When GeInSbTe4 (space group Cm) is calculated with rev-vdW-DF2, the mean density of states in a window of roughly ±0.4 eV centred on EF is 0.277 states/eV per atom.

When MnHf6AsP (space group P-6) (alternating spin-up and spin-down (0001) planes) is calculated with r2SCAN, the mean density of states in a window of roughly ±0.4 eV centred on EF is 0.718 states/eV per atom.

We ran MS-PBEl on Bi3La4Te (space group Cmmm) and found that its mean density of states in a window of roughly ±0.4 eV centred on EF is 0.339 states/eV per atom.

We ran PBEsol on Ba3Ta2CrO9 (space group P-3m1) (+2% uniaxial strain along [0001], other dimensions held) and found that its mean density of states in a window of roughly ±0.4 eV centred on EF is 0.144 states/eV per atom, its near-EF spin polarization is -70.38 %, its largest single-site spin moment (m_max) is 2.074 μB, its energy difference ΔE with respect to the unstrained lattice is 4.838 meV per atom and its applied uniaxial stress (σ > 0 for tension) is 5.845 GPa.

We ran r²SCAN+D3(BJ) on Re2Ta2S5Te3 (space group P3m1) and found that its mean density of states in a window of roughly ±0.4 eV centred on EF is 0.704 states/eV per atom.

When MnBa2TeO6 (space group P4/mmm) (P4/mmm site ordering, fraction of unlike pairs = 67%) is calculated with HISS, the mean density of states in a window of roughly ±0.4 eV centred on EF is 0.044 states/eV per atom, the near-EF spin polarization is 6.40 % and the largest single-site spin moment (m_max) is 4.252 μB. Experimentally, MnBa2TeO6 (Fm-3m) has an ordered moment of 4.34 μB (for Mn, 2.1 K, neutron powder diffraction).

When Y3GeS2 (space group C2/c) is calculated with PBEsol, the mean density of states in a window of roughly ±0.4 eV centred on EF is 0.275 states/eV per atom.

We ran r²SCAN+rVV10 on Cu6Co3TiZr2 (space group Fmmm) and found that its mean density of states in a window of roughly ±0.4 eV centred on EF is 0.375 states/eV per atom.

When Ti2FeS4 (space group Fd-3m) is calculated with PBEsol (remark: not the ground state), the mean density of states in a window of roughly ±0.4 eV centred on EF is 0.842 states/eV per atom, the near-EF spin polarization is -57.78 % and the largest single-site spin moment (m_max) is 2.429 μB.

When Sc6NiZn5 (space group Immm) is calculated with SG4, the mean density of states in a window of roughly ±0.4 eV centred on EF is 0.798 states/eV per atom.

When In3AgAu2Y2Ca (space group Cm) is calculated with BEEF-vdW, the mean density of states in a window of roughly ±0.4 eV centred on EF is 0.479 states/eV per atom.

When Mn3ZnC2 (space group P63/mmc) (no spin) is calculated with rMS-RPBEl, the mean density of states in a window of roughly ±0.4 eV centred on EF is 1.105 states/eV per atom.